compound & space group & system & lab value & theory & result \\
\hline
chalcopyrite TlCuS2 & I-42d & - & volume = 21.87 Å³/atom (diffraction) & r²SCAN & volume 22 Å³ per atom \\
LiIr2Si & Fm-3m & (210) surface & - & r²SCAN & surface energy 2.4 J/m² \\
CaGe$_{3}$ & #139 & - & - & r²SCAN & density 5.15 g/cm³; energy above competing phases 164 meV/atom; cohesive energy 3.69 eV/atom; states at Fermi level 0.37 per eV per atom \\
MgCN$_{2}$ & #166 & - & - & r2SCAN+rVV10 & density 2.48 g/cm³; energy above competing phases -324 meV/atom; cohesive energy 5.57 eV/atom \\
HfTa$_{3}$Ga$_{2}$ & #42 & - & - & r²SCAN & volume 17 Å³ per atom \\
Zr$_{2}$RuAl$_{3}$ & #194 & - & - & r²SCAN & density 5.90 g/cm³; energy above competing phases 3 meV/atom; cohesive energy 5.43 eV/atom; states at Fermi level 0.58 per eV per atom \\
Sr2Si5N8 & Pmn21 & - & - & r²SCAN & magnetic moment 0.0 μB per atom \\
layered LiCrO2 & R-3m & - & - & HSE & magnetic moment 0.0 μB per atom \\